Calculated properties

CeNi₂Al₃ intermetallic (#191)
functional: r2SCAN+rVV10
vL: 6.19 km s⁻¹
shear sound velocity: 3.69 km s⁻¹
Debye temperature θD: 483 K

spinel CoCr2O4 (Fd-3m)
functional: vdW-DF3-opt2
lattice parameter along the a axis: 8.277 Å
observed: a = 8.332 Å (powder)

α-bismuth orthoniobate
functional: PBEsol
atomic volume: 14 Å^3/atom
observed: volume = 13.83 Å³/atom (diffraction)

CrCl₂ (chromium dichloride) (#58)
functional: PBE
lattice parameter along the a axis: 6.392 Å
unit cell dimension b: 7.091 Å
c: 3.402 Å
observed: a = 5.974, b = 6.624, c = 3.488 Å (diffraction, on the paper's own axes)

CdSb (cadmium monoantimonide) (#61)
functional: PBE0
C33: 75.2 GPa
C44: 17.0 GPa
C66: 25.1 GPa

BaSn₅ intermetallic (#191)
functional: revPBE+D3
ΔHf: -0.3 eV/atom

α-GeSe (Pnma)
functional: r2SCAN
clamped-ion dielectric permittivity ε(∞): 11.1

tungsten boride W₅B₂₁ (#176)
functional: revTPSS
G (polycrystalline average): 254 GPa
isotropic Young's modulus: 593 GPa
ν (polycrystalline): 0.167